At the rVV10 level, monoclinic Ag2CdP2S6 [#15] shows a G_VRH of 13.95 GPa, a Young's modulus E in the Hill approximation of 37.38 GPa and a Hill-averaged Poisson ratio of 0.340.

According to r2SCAN+D3(BJ), a Ga-for-Be substitution (Ga(Be)) in monoclinic Be2Cl3I [#8] (on 1 of 12 sublattice sites) has a cell length a of 11.85 Å, a lattice constant b of 5.482 Å, a cell parameter along the c axis of 5.493 Å, an average distance from the dopant site to its 3 nearest neighbors of 2.459 Å and a volume change per atom of 2.605 %.

According to DFT-HSE06, a Si-for-Al substitution (Si(Al)) (12-fold site) in rhombohedral Al3C [#166] (on 1 of 21 sublattice sites) (remark: doubtful: it includes the strain energy of another functional's geometry) has an energy of substitution of 0.3 eV.

According to DFT-r2SCAN, monoclinic Pt2ZnGe [#11] has an atomic volume of 17 Å³ per atom.

At the DFT-r2SCAN level, orthorhombic NbW3C4 [#42] shows a near-Fermi-level density of states (DOS, window half-width ≈ 0.4 eV) of 0.359 states/eV per atom and a mixing energy relative to WC and NbC in the P-6m2 structure of 8.330 meV/atom.

At the DFT-r2SCAN level, tetragonal MgZn2Al2(100) surface [#139] (film thickness 9.7 Å) (remark: doubtful) shows a near-Fermi-level density of states (DOS, window half-width ≈ 0.2 eV) of 0.363 states/eV per atom.

At the BEEF-vdW level, a neutral La vacancy (V(La)) in orthorhombic La4Te7 [#35] (33-atom simulation cell, La-rich chemical potentials) (remark: doubtful: it includes the strain energy of another functional's geometry) shows a formation enthalpy of 4.5 eV.

At the r2SCAN+SOC level, HfZrCu3 [Cmcm] shows an atomic volume of 16 Å³ per atom.

At the revTPSS level, monoclinic TlHfS2Cl(100) surface [#11] (film thickness 16.0 Å) shows a computed E_g (direct) of 1.708 eV.

At the PET-OMat-S (machine-learned potential) level, a Sb-for-Se substitution (Sb(Se)) (site 3 of 4) in monoclinic Ta3RuSe8 [#8] (on 1 of 16 sublattice sites) (remark: doubtful: it includes the strain energy of another functional's geometry) shows an energy of substitution of 2.1 eV.

At the DFT-r2SCAN level, a neutral Zn vacancy (V(Zn)) (next to 4 Pd and 4 Zn) in cubic HfPdZn2 [#216] (32-site supercell) shows a near-Fermi-level density of states (DOS, window half-width ≈ 0.4 eV) of 0.418 states/eV per atom.

At the DD-r2SCANH level, cubic ZnO2 [#205] shows a computed largest E_g near the Fermi energy of 5.842 eV and a computed HOMO-LUMO energy gap ΔE_HL of 5.842 eV. In the lab, ZnO2 (Pa-3) shows a band gap of 4.6 eV (nanostructure, optical absorption).

According to DFT-r2SCAN, Sc4Au3In [R-3m] has an atomic volume of 20 Å³ per atom.

At the DFT (LDA) level, a nanosheet of monoclinic PbGe2Br6 [#12] (2 layers thick) (remark: doubtful) shows a hole effective mass (harmonic mean over directions) of 1.903 m_0.

According to r2SCAN+D3(BJ)+SOC, neutral B at an interstitial site (B(i)) in tetragonal Mg2AuIn [#123] (32-atom cell, chemical potentials of the pure elements) (remark: doubtful: it includes the strain energy of another functional's geometry) has a formation enthalpy of 2.1 eV.

At the DFT-HSE06 level, monoclinic Ga3PAs2(100) surface [#5] (film thickness 5.9 Å) shows an electron affinity of 4.6 eV.

At the DFT-r2SCAN level, monoclinic Ti2V2C3(010) surface [#12] (film thickness 6.0 Å) shows a near-Fermi-level density of states (DOS, window half-width ≈ 0.2 eV) of 0.540 states/eV per atom, a DOS spin polarization near E_F of 33.08 % and a largest single-site spin moment (m_max) of 1.185 μ_B.

At the EAM (force field) level, Ta5Mo2 [I4/mmm] shows an atomic volume of 17 Å³ per atom.

At the DD-PBE0 level, a Cl-for-O substitution (Cl(O)) in rhombohedral Cs3TeO3F3 [#146] (on 1 of 9 sublattice sites) shows a computed HOMO-LUMO energy gap ΔE_HL of 3.625 eV, a net spin magnetisation per cell of 1 μ_B and a largest single-site spin moment (m_max) of 0.166 μ_B.

According to PBEsol+D3(BJ), a nanosheet of trigonal MgI2 [#156] (1L) has a valence band maximum below the vacuum level of 6.6 eV.

At the DFT (LDA) level, Ag substituting for Zn in ZnAl2GeN4 [I-42m] (1 in 5) (remark: doubtful: it includes the strain energy of another functional's geometry) shows an energy of substitution of 3.7 eV.

According to DFT-HSE06, hexagonal MnFe5 [#191] has a near-Fermi-level density of states (DOS, window half-width ≈ 0.4 eV) of 0.884 states/eV per atom, a G_VRH of 176.4 GPa, a Young's modulus E in the Hill approximation of 449.6 GPa, an elastic stiffness constant C11 of 630.3 GPa, an elastic stiffness constant C12 of 242.4 GPa and an elastic stiffness constant C13 of 163.0 GPa.

According to DFT (LDA), a neutral Ba interstitial in Ba5Al6 [P-6m2] (33-atom cell) has a near-Fermi-level density of states (DOS, window half-width ≈ 0.4 eV) of 0.649 states/eV per atom.

At the DFT-PBEsol level, tetragonal Zr4CoAg(110) surface [#123] (film thickness 9.0 Å) shows a near-Fermi-level density of states (DOS, window half-width ≈ 0.2 eV) of 1.083 states/eV per atom and a largest single-site spin moment (m_max) of 0.000 μ_B.